Simulation summary

compound, space group, system, functional, result, measured
half-Heusler NiLuSb, F-43m, -, PBEsol, Poisson's ratio (Hill average) 0.240; longitudinal speed of sound in a polycrystal 4.450 km/s; transverse speed of sound in a polycrystal 2.603 km/s; elastic Debye temperature 318.2 K, "longitudinal speed of sound = 4.5 km/s (polycrystal, 295 K, ultrasonic pulse measurement), transverse speed of sound = 2.585 km/s (polycrystal, 295 K, ultrasonic pulse measurement)"
alpha-Sn, Fd-3m, -, PBEsol, Poisson's ratio (Hill average) 0.277; Vickers hardness (empirical estimate) 3.339 GPa; longitudinal speed of sound in a polycrystal 3.560 km/s; transverse speed of sound in a polycrystal 1.976 km/s; elastic Debye temperature 200.7 K, "Debye temperature = 210 K (gray); Sn (I41/amd): Vickers hardness = 7 kgf/mm², or 0.069 GPa (microhardness), longitudinal speed of sound = 3.32 km/s (298 K), transverse speed of sound = 1.67 km/s (polycrystal, 295 K); Sn (tetragonal, I41/amd): Poisson's ratio = 0.33 (298 K)"
CsCl-type CsI, Pm-3m, -, PBEsol, Poisson's ratio (Hill average) 0.244; longitudinal speed of sound in a polycrystal 2.229 km/s; transverse speed of sound in a polycrystal 1.297 km/s; elastic Debye temperature 119.6 K, "Poisson's ratio = 0.258 (CsCl type, 298 K, Hill average of measured single-crystal constants, ultrasonic pulse), longitudinal speed of sound = 2.225 km/s (CsCl type, 286 K, Hill average from single-crystal constants, ultrasonic pulse), transverse speed of sound = 1.267 km/s (CsCl structure, polycrystal, derived from elastic constants and density, VRH average), Debye temperature = 116.4 K (CsCl type, 286 K, from elastic constants, Hill average from single-crystal constants, ultrasonic pulse)"
AlCuRh2, Pmm2, -, r²SCAN, Poisson's ratio (Hill average) 0.320; longitudinal speed of sound in a polycrystal 5.908 km/s; transverse speed of sound in a polycrystal 3.043 km/s; elastic Debye temperature 428.9 K, -
zinc-blende GaSb, F-43m, at 1 GPa, PBEsol, Poisson's ratio (Hill average) 0.261; longitudinal speed of sound in a polycrystal 4.178 km/s; transverse speed of sound in a polycrystal 2.376 km/s; elastic Debye temperature 259.1 K, "GaSb (F-43m) at ambient pressure: longitudinal speed of sound = 4.3 km/s, transverse speed of sound = 2.52 km/s; GaSb (sphalerite, F-43m) at ambient pressure: Poisson's ratio = 0.3; GaSb (zincblende, F-43m) at ambient pressure: Debye temperature = 266 K (300 K)"
rock-salt ScN, -, -, PBEsol, Poisson's ratio (Hill average) 0.191; longitudinal speed of sound in a polycrystal 9.978 km/s; transverse speed of sound in a polycrystal 6.165 km/s; elastic Debye temperature 905.2 K, Debye temperature = 721 K
B1 PbS, -, -, PBEsol, Poisson's ratio (Hill average) 0.270; longitudinal speed of sound in a polycrystal 3.643 km/s; transverse speed of sound in a polycrystal 2.043 km/s; elastic Debye temperature 229.4 K, "Poisson's ratio = 0.267 (treated as isotropic solid), longitudinal speed of sound = 3450 m/s (300 K, ultrasonic pulse-echo), transverse speed of sound = 1910 m/s (NaCl type), Debye temperature = 227 K (200 K, calorimetric)"
rock-salt MgS, Fm-3m, -, PBEsol, Poisson's ratio (Hill average) 0.216; longitudinal speed of sound in a polycrystal 7.504 km/s; transverse speed of sound in a polycrystal 4.517 km/s; elastic Debye temperature 574.3 K, -
AlOs, Pm-3m, -, PBEsol, Poisson's ratio (Hill average) 0.285; longitudinal speed of sound in a polycrystal 5.640 km/s; transverse speed of sound in a polycrystal 3.094 km/s; elastic Debye temperature 432.0 K, -
fcc Ca, Fm-3m, -, PBEsol, Poisson's ratio (Hill average) 0.308; longitudinal speed of sound in a polycrystal 4.170 km/s; transverse speed of sound in a polycrystal 2.196 km/s; elastic Debye temperature 212.8 K, "Poisson's ratio = 0.31 (fcc, polycrystal, derived from measured elastic moduli), longitudinal speed of sound = 4.39 km/s, transverse speed of sound = 2210 m/s (α (Cu type, fcc)), Debye temperature = 230 K (fcc, 298 K, calorimetric)"
NaH, Fm-3m, at 3 GPa, PBEsol, Poisson's ratio (Hill average) 0.209; longitudinal speed of sound in a polycrystal 6.555 km/s; transverse speed of sound in a polycrystal 3.975 km/s; elastic Debye temperature 564.8 K, -
NaCl-type BaTe, -, -, PBEsol, Poisson's ratio (Hill average) 0.267; longitudinal speed of sound in a polycrystal 3.260 km/s; transverse speed of sound in a polycrystal 1.839 km/s; elastic Debye temperature 175.5 K, -